- LaZnF₅ (C2/c, No. 15): r2SCAN+rVV10 calculated largest gap near E_F 5.809 eV, calculated gap between the highest occupied and lowest unoccupied levels 5.809 eV
- Al3AsSb2 (I-4m2): CAM-B3LYP calculated largest gap near E_F 4.446 eV, calculated gap between the highest occupied and lowest unoccupied levels 4.446 eV
- B-V2O5 (C2/c), Cl substituting for O (site 1 of 3), 5% Cl: DD-PBE0 calculated largest gap near E_F 1.447 eV, calculated gap between the highest occupied and lowest unoccupied levels 0.731 eV, total spin moment per cell 1 μ_B, maximum local spin moment 0.729 μ_B [experiment: undoped V2O5 (orthorhombic alpha-V2O5, Pmmn): optical gap = 2.47 eV (powder, UV-Vis absorption)]
- LiMgBN₂ (I-4m2, No. 119), point defect S_N, 1 out of 18: DFT-LDA calculated largest gap near E_F 2.388 eV, calculated gap between the highest occupied and lowest unoccupied levels 0.000 eV